Calculated properties

Y2Ir6B in Fm-3m (-2% biaxial strain in the (001) plane) was studied in DFT (r2SCAN), where its volume equals 15.0 Å³/atom. Within DFT-PBEsol, Zr2CrWTa4C8 in P-1 (+3% biaxial strain in the (001) plane) is found to have a volume of 11.5 Å³/atom. Within hybrid DFT (HSE06), Ca2LuNi7P3 (calcium lutetium nickel phosphide) in #119 is found to have a volume of 14.5 Å³/atom. Within CHGNet 0.3.0 (machine-learned potential), NbW2Mo4 intermetallic in #12 (at 12 GPa) is found to have a volume of 15.6 Å³/atom. VCu2Ge (vanadium copper germanide) in #139 was studied in DFT (r2SCAN), where its volume equals 12.9 Å³/atom. Ti2NiPt intermetallic in #25 (at 2 GPa) was studied in SOGGA11, where its volume equals 15.0 Å³/atom. La2AlSi (lanthanum aluminum silicide) in #38 (-4.5% biaxial strain in the (010) plane) was studied in DFT (r2SCAN), where its volume equals 26.0 Å³/atom. Pd3Cd intermetallic in #221 was studied in WC, where its volume equals 15.5 Å³/atom. Within DFT-PBEsol, AgBi3S5 (silver bismuth sulfide) in #12 is found to have a volume of 24.0 Å³/atom. In experiments on it, the volume is 24.46 Å³/atom (diffraction). Within PET-OMat-S (machine-learned potential), ordered Ti2Sn0.5Si0.5N in #187 is found to have a volume of 13.5 Å³/atom. Ta2GaC MAX phase in #194 (+1.5% uniaxial strain along [1-100]) was studied in DFT (r2SCAN), where its volume equals 14.3 Å³/atom. Within DFT (r2SCAN), Tl2LiMnH6 (thallium lithium manganese hydride) in #164 (at 2 GPa) is found to have a volume of 11.8 Å³/atom.